Computed values

PBE+D3(BJ) predicts that ZrSnS$_4$ (P3m1) has an effective mass of electrons of 0.56 mₑ.

PBE predicts that HfZrNbNiSi$_4$ (Pm) (1 + 1 superlattice) has a formation energy from the elements of -0.6 eV/atom.

Stillinger-Weber (force field) gives wurtzite CdTe a volume of 34 Å³/atom. In experiments on CdTe (F-43m), the volume is 34.01 Å³/atom (diffraction).

SevenNet-l3i5 (machine-learned potential) predicts that Gd$_2$LaYO$_6$ (P3m1) (1 + 1 superlattice) has a volume of 15 Å³/atom.

PBEsol gives Y$_2$MnNiCo$_2$ (Pmna) (2 + 2 superlattice) a volume of 15 Å³/atom.

PBE predicts that LaTeCl (Pnma) has a reciprocal of the direction-averaged inverse hole effective mass of 0.623 mₑ.

PBE predicts that cubic perovskite LaTiO$_3$ has a near-Fermi-level density of states (DOS, window half-width ≈ 0.4 eV) of 0.443 states/eV per atom.

GFN1-xTB (tight binding) predicts that WMoSe$_2$S$_2$ (P3m1) (4 + 4 superlattice) has an effective mass of electrons of 0.82 mₑ.

r2SCAN+D3(BJ) gives a nanosheet of SnSSe (two layers, turned 180°, Se over S) (remark: doubtful) an ionisation energy of 6.6 eV.

PBE+D3(BJ) predicts that a sheet of WS2 has a lattice parameter a of 3.159 angstrom, an average nearest-neighbor distance of 2.411 angstrom and a thickness between the outermost atoms of 3.152 angstrom.

PBE gives a nanosheet of NbSe$_2$ (two layers, turned 180°, Se over a hollow) a work function of 5.5 eV.

PBE+D3(BJ) gives a nanosheet of ordered In$_{0.5}$Ga$_{0.5}$Se a formation energy from the elements of -0.4 eV/atom.

PBEsol gives K$_2$TlInO$_2$Se$_2$ (Pmm2) (2 + 2 superlattice) a density of 4.658 g/cc, an average nearest-neighbor distance of 2.381 angstrom, a lattice parameter a of 3.606 angstrom, a cell length b of 4.240 angstrom, a lattice parameter c of 27.39 angstrom and an avg. distance from In to its 2 NNs of 2.120 angstrom.

rSCAN gives a sheet of GeBiSbS4 (remark: doubtful) an ionisation energy of 6.3 eV.

HSE06 predicts that MnCrN2F2 (Cmm2) (2 + 2 superlattice) has a calculated bandgap energy of 0.0 eV.

PBEsol gives BaAsBr (Cc) an avg. distance from As to its 2 NNs of 2.748 angstrom.